crystal, space group, system, functional, remark, result, expt.
Au1 Na2, I4/mcm, -, PBEsol+D3(BJ), -, ΔHf -0.19 eV/atom, -
Ga1 Ge1 H1 Pb1, P3m1, -, MACE-MPA-0 (machine-learned potential), -, volume per atom 20.2 Å³ per atom, -
Se1 Zn1, P63/mmc, -, DFT (PBEsol), -, min. optical phonon freq. at Γ (imag. as negative) 52.00 cm⁻¹, -
Ag1 Ru2 W1, Fm-3m, -, DFT (PBEsol), -, compression modulus 277 GPa, -
C2 Ti1 W1, Pmm2, -, DFT (PBEsol), -, VRH Poisson's ratio 0.296; polycrystalline longitudinal sound velocity 6.838 km/s; polycrystalline shear wave velocity 3.682 km/s; Debye temperature ΘD from the average sound velocity 560.5 K, -
In1 N3 Sc1 Y1, P3m1, -, PET-MAD-S 1.6 (machine-learned potential), -, volume per atom 12.8 Å³ per atom, -
B2 SiRu, -, -, PET-OMAD-S (machine-learned potential), -, compression modulus 250 GPa, -
Mo1 P3 Ta1 W1, P3m1, -, DFT (PBE), -, ΔHf -0.66 eV/atom, -
orthorhombic FeS2, -, P = 10 GPa, PBE0, "doubtful: the step to a band edge, which was taken from another method's bands, may not hold here", calculated E_gap 2.82 eV, -
S2 Sc1 Ta1, P-6m2, -, r2SCAN+SOC, -, volume per atom 20.0 Å³ per atom, -
CaZnO2, I41/amd, -, DFT-LDA, doubtful: it includes the strain energy of another functional's geometry, ΔHf -2.42 eV/atom, -
InTe, Fm-3m, -, r2SCAN meta-GGA, -, bulk resistivity at room temperature 25.1 micro-ohm cm, -
B2 RuGa, -, -, r2SCAN meta-GGA, -, e-ph coupling constant 0.506; conduction-electron mean free path at room temperature 5.893 nm, -
β-SiC, -, +3% (110) biaxial strain, SevenNet-l3i5 (machine-learned potential), -, strain energy 25.60 meV/atom; direction-averaged in-plane stress σip (positive for tension) 12.68 GPa, -
anti-NiAs-type NbN, -, +2% (0001) biaxial strain, r2SCAN meta-GGA, -, "min. optical phonon freq. at Γ (imag. as negative) 153.1 cm⁻¹; ρab (phonon-limited, 300 K) 20.70 micro-ohm cm; phonon resistivity ρph parallel to c at room temperature 16.12 micro-ohm cm; e-ph coupling constant 0.213; conduction-electron mean free path at room temperature 13.35 nm", "unstrained NbN (cubic, Fm-3m): resistivity = 58 μΩ cm; unstrained NbN (fcc, Fm-3m): resistivity = 78 μΩ cm; unstrained NbN (phase not stated): electron–phonon coupling constant = 0.95 (femtosecond pump-probe reflectivity)"
BaMg2Bi2, P-3m1, -, DFT (PBEsol), -, electron effective mass m* 0.05 m0, -
Cu3 Pt1, Pm-3m, P = 3 GPa, DFT (PBEsol), -, G_Hill 65.60 GPa; Young's modulus (Voigt–Reuss–Hill average) 178.4 GPa; elastic stiffness coefficient c11 260.0 GPa; elastic stiffness coefficient c12 187.5 GPa; elastic stiffness coefficient c44 97.55 GPa; VRH Poisson's ratio 0.360, -
antifluorite Na2Se, Fm-3m, P = 2 GPa, DFT (PBEsol), -, unit-cell edge length a 6.613 Å; crystal density 2.870 g/cm³; average nearest-neighbor distance ⟨dNN⟩ 2.863 Å; shortest Se–X distance (X in the first shell) 2.863 Å; maximum distance from Se to its first-shell neighbors 2.863 Å; volume change -6.472 %, "Na2Se (C1, Fm-3m) at ambient pressure: density = 2.625 g/cm³; Na2Se (antifluorite, Fm-3m) at ambient pressure: a = 6.823 Å"
NaCl-type BaSe, -, -1% [111] uniaxial strain, PBE0, -, calculated smallest direct gap 3.777 eV, "unstrained BaSe (NaCl type, Fm-3m): smallest direct gap = 3.66 eV (single crystal, 2 K, direct gap at X point)"
hcp Cd, P63/mmc, -, r2SCAN meta-GGA, -, density of states N(E) averaged over approximately EF ± 0.2 eV 0.216 states/eV per atom; average electron speed at the Fermi level 14.01 10⁵ m/s; direction-averaged ωp 7.858 eV; free-carrier plasma energy in the ab plane 7.550 eV; intraband plasma frequency ωp (E ∥ c) 8.441 eV; orientation-averaged ρλ product 12.64 10⁻¹⁶ Ω m², -
magnesite (MgCO3), -, -, r2SCAN meta-GGA, doubtful: it includes the strain energy of another functional's geometry, ΔHf -2.22 eV/atom, formation enthalpy = -266 kcal/mol (298 K)
Be1 S2 Zn1, P3m1, "+2% [0001] uniaxial strain, lateral dimensions fixed", PBE0@PBE, -, calculated E_gap 4.88 eV, -
In2AlN3, P-3m1, +2.4% uniaxial strain along [0001], DFT (PBE), -, orientationally averaged effective hole mass (harmonic average) 0.669 m0; strain energy 7.215 meV/atom; uniaxial stress σ (positive in tension) 8.644 GPa, -
Ge1 In1 Ti3, Pm-3m, -, vdW-DF2, -, volume per atom 22.6 Å³ per atom, -
half-Heusler MgCuSn, -, -, PET-OMAD-S (machine-learned potential), -, ΔHf -0.20 eV/atom, -
Al2 Mo1, P6/mmm, -, DFT (PBE), -, density of states N(E) averaged over approximately EF ± 0.2 eV 0.558 states/eV per atom; average electron speed at the Fermi level 3.892 10⁵ m/s, -
marcasite FeTe2, Pnnm, -, DFT (PBEsol), without LO-TO splitting, maximum zone-center phonon frequency (no LO-TO splitting) 281 cm⁻¹, -
ZrPtGe, F-43m, -3% uniaxial strain along [110], DFT (PBEsol), -, G_Hill 65.26 GPa; Young's modulus (Voigt–Reuss–Hill average) 173.1 GPa; strain energy 9.718 meV/atom; uniaxial stress σ (positive in tension) -5.235 GPa; VRH Poisson's ratio 0.326, -
ZrTaN2, P-6m2, -, r2SCAN meta-GGA, -, orientation-averaged ρλ product 13.05 10⁻¹⁶ Ω m²; in-plane ρ0 × λ (⊥ c) 19.68 10⁻¹⁶ Ω m²; ρ0λ along c 7.799 10⁻¹⁶ Ω m²; VRH Poisson's ratio 0.259; polycrystalline longitudinal sound velocity 6.952 km/s; polycrystalline shear wave velocity 3.966 km/s, -
L12 YIn3, -, -, PET-MAD-S 1.6 (machine-learned potential), -, compression modulus 53 GPa, -
hcp Hf, P63/mmc, -, DFT (PBEsol), -, elastic stiffness coefficient c33 205.7 GPa; elastic stiffness coefficient c44 51.33 GPa; VRH Poisson's ratio 0.292; polycrystalline longitudinal sound velocity 3.707 km/s; polycrystalline shear wave velocity 2.010 km/s; Debye temperature ΘD from the average sound velocity 240.0 K, "C33 = 196.9 GPa (hcp, single crystal, 298 K, contains 4.1 mass% Zr), C44 = 55.7 GPa (hexagonal, single crystal, 293 K), Poisson's ratio = 0.28 (Voigt-Reuss-Hill average from elastic constants), longitudinal speed of sound = 3671 m/s, transverse speed of sound = 2000 m/s (hcp), Debye temperature = 252 K (compiled low-temperature limit)"
antifluorite Li2Se, -, -, DFT (PBEsol), -, volume per atom 17.5 Å³ per atom, volume = 18.05 Å³/atom (diffraction)